Computed values

compound & space group & case & method & remark & result & measured \\
\hline
Sn$_2$Si & P3m1, No. 156 & - & DFT (r2SCAN) & - & volume 30 Å³/atom & - \\
W$_3$VSi$_5$ & Imm2, No. 44 & - & DFT (PBE) & - & energy of formation -0.2 eV/atom & - \\
HfZrO4 & P-4m2 & - & r2SCAN+D3(BJ)+SOC & - & volume 11 Å³/atom & - \\
LaAlSe$_3$ & I-4m2, No. 119 & - & PBE+D3(BJ) & - & lowest optical phonon at the zone centre (negative if imaginary) 12.41 cm⁻¹ & - \\
TaNb$_2$N$_3$ & P2$_1$/m, No. 11 & - & DFT (r2SCAN) & - & volume 11 Å³/atom & - \\
WHfCN & R3m, No. 160 & - & DFT (PBEsol) & - & volume 11 Å³/atom & - \\
Li2V4O11 & C2/m & - & DFT (PBE) & doubtful & hole mass (harmonic mean over directions) 6.401 m_e & - \\
Li$_2$CuF$_4$ & P2$_1$/c, No. 14 & - & DFT (PBE) & doubtful & hole mass (harmonic mean over directions) 5.422 m_e & - \\
InCu$_2$GaO$_4$ & P-3m1, No. 164 & - & DFT (PBEsol) & - & energy of formation -1.2 eV/atom & - \\
GeSi$_2$ & Imm2, No. 44 & at 0.5 GPa & DFT (r2SCAN) & - & lowest optical phonon at the zone centre (negative if imaginary) 108.9 cm⁻¹ & - \\
rock-salt HfN & Fm-3m & - & DFT (r2SCAN) & - & density of states within about 0.2 eV of the Fermi level 0.300 states/eV per atom; mean Fermi velocity 11.03 10⁵ m/s & - \\
Co3Mn & Pm-3m & - & MEAM (force field) & without LO-TO splitting & top optical phonon 241 cm-1 & - \\
LiIO$_3$ & P6$_3$, No. 173 & +2% biaxial strain in the (0001) plane & PW91 & - & volume 14 Å³/atom & unstrained LiIO3 (P63): volume 13.44 Å³/atom (diffraction) \\
fluorite-type CoSi$_2$ & Fm-3m, No. 225 & -1% uniaxial strain along [111] & GFN1-xTB (tight binding) & - & lowest optical phonon at the zone centre (negative if imaginary) 309.8 cm⁻¹ & - \\
MnCoAl$_2$ & P4/mmm, No. 123 & - & DFT (LDA) & - & density of states within about 0.2 eV of the Fermi level 0.431 states/eV per atom; mean Fermi velocity 3.930 10⁵ m/s; spin polarisation near the Fermi level -3.32 %; largest spin moment on one atom 2.267 μB & - \\
Ba3ZrTi2O9 & P4/mmm & -1.5% biaxial strain in the (100) plane & rigid-ion Morse (force field) & - & volume 13 Å³/atom & - \\
Ti$_3$Co$_2$NiSi$_3$ & Amm2, No. 38 & +1.5% uniaxial strain along [100] & DFT (PBEsol) & - & longest distance from Ti to its first shell of neighbours 3.085 Å; mean transverse strain -0.470 % & - \\
SiO2 & C2 & +2% biaxial strain in the (001) plane, other dimensions held & DFT (LDA) & - & calculated smallest direct gap 6.370 eV & unstrained SiO2 (P42/mnm): optical gap 8.75 eV (single crystal, 290 K, optical absorption threshold) \\
AlB2-type MgB$_2$ & P6/mmm, No. 191 & - & PET-OMAD-S (machine-learned potential) & - & volume 9 Å³/atom & volume 9.68 Å³/atom (diffraction) \\
PdNi$_3$Ge$_4$ & Pm, No. 6 & - & LAK & - & density of states within about 0.2 eV of the Fermi level 0.290 states/eV per atom & - \\
Nb$_5$Ni$_4$Si$_4$ & I4/m, No. 87 & - & DFT (PBE) & - & volume 14 Å³/atom & - \\
GeSi2N4 & Cc & -2% uniaxial strain along [001] & GFN1-xTB (tight binding) & - & mean electron mass 0.71 m_e & - \\
BeY$_3$PS$_4$ & P-43m, No. 215 & - & DFT (PBE) & - & density 3.564 g/cm³; mean distance to the nearest neighbour 2.383 Å; lattice constant a 5.874 Å; mean distance from the Y site to its 6 nearest neighbours 2.809 Å & - \\
FePdCo$_2$ & I4/mmm, No. 139 & -1.2% biaxial strain in the (001) plane & DFT (LDA) & - & density of states within about 0.2 eV of the Fermi level 1.061 states/eV per atom; mean Fermi velocity 2.972 10⁵ m/s; spin polarisation near the Fermi level -68.37 %; largest spin moment on one atom 2.666 μB & - \\
AuCdSn2 & P-3m1 & - & PET-OMat-S (machine-learned potential) & without LO-TO splitting & top optical phonon 142 cm-1 & - \\
ScGa3N4 & Pm-3m & +0.5% biaxial strain in the (110) plane & DFT (PBEsol) & - & calculated band gap 0.0 eV & - \\
Au$_2$Ga$_3$Al$_3$ & P-4m2, No. 115 & - & WC & doubtful: it includes the strain energy of another functional's geometry & energy of formation -0.1 eV/atom & - \\
Ta$_3$NbSe$_{10}$ & Pm, No. 6 & - & DFT (PBE) & doubtful: it includes the strain energy of another functional's geometry & energy of formation -0.4 eV/atom & - \\
FeNbS4 & P-6m2 & +1.5% biaxial strain in the (0001) plane & rev-vdW-DF2 & - & calculated band gap 0.0 eV & - \\
D022 VAl$_3$ & - & +2.4% biaxial strain in the (001) plane & DFT (r2SCAN) & without LO-TO splitting & top optical phonon 365 cm-1 & - \\
In$_2$AlAs$_3$ & P3m1, No. 156 & -1.2% uniaxial strain along [11-20] & DFT (PBEsol) & - & energy relative to the unstrained cell 1.080 meV/atom; uniaxial stress, positive in tension -1.010 GPa & - \\
Ga2PAs & Cm & - & rSCAN & - & mean electron mass 0.09 m_e & - \\